Compound & Space group & Case & experiment & Method & Remark & Result \\
\hline
BaCu2S3SeTi & P1, No. 1 & - & - & PBEsol & without LO-TO splitting & top optical phonon 435 cm⁻¹ \\
I2Rb & I4/mmm, No. 139 & - & - & optB88-vdW & - & volume 48.1 Å³ per atom \\
AgCuTi & I4mm, No. 107 & - & - & PET-OMat-S (machine-learned potential) & - & shear modulus (Hill average) 30.44 GPa; Young's modulus (Hill average) 84.29 GPa; elastic constant C11 132.8 GPa; elastic constant C12 130.6 GPa; elastic constant C13 94.13 GPa; elastic constant C33 191.0 GPa \\
InLa7 & Fm-3m, No. 225 & +3% strain applied along the [110] axis & - & HISS & - & calculated band gap 0.00 eV \\
CdCuGaS3 & Cm, No. 8 & - & - & SevenNet-l3i5 (machine-learned potential) & - & lowest optical phonon at the zone centre (negative if imaginary) 58.18 cm⁻¹ \\
GeSSe & P2/m, No. 10 & at the lattice parameters of SiSeS & - & r2SCAN+SOC & - & calculated band gap 0.00 eV \\
AgLiS & F-43m, No. 216 & - & - & PBEsol & - & bulk modulus 62 GPa \\
Al2O3 & R3m, No. 160 & biaxial ε∥ = +1.5%, (0001) plane & unstrained Al2O3 (R-3c): volume 8.47 Å³/atom (diffraction) & vdW-DF3-opt2 & - & volume 9.4 Å³ per atom \\
PPt3Y & P4mm, No. 99 & biaxial ε∥ = -3%, (001) plane & - & r2SCAN+SOC & - & density of states within about 0.2 eV of the Fermi level 0.372 states/eV per atom; energy relative to the unstrained cell 31.51 meV/atom; mean in-plane stress, positive in tension -10.47 GPa \\
Cd3MgS6Zn2 & P3m1, No. 156 & - & - & PBEsol & without LO-TO splitting & top optical phonon 379 cm⁻¹ \\
ScInAl2N4 & C2/m & +1% biaxial strain in the (001) plane & - & r2SCAN & - & energy relative to the unstrained cell 2.566 meV/atom; mean in-plane stress, positive in tension 4.249 GPa \\
Ag7Ir & Fm-3m, No. 225 & biaxial ε∥ = +3%, (001) plane & - & r2SCAN+SOC & - & density of states within about 0.2 eV of the Fermi level 0.399 states/eV per atom; energy relative to the unstrained cell 7.642 meV/atom; mean in-plane stress, positive in tension 2.146 GPa \\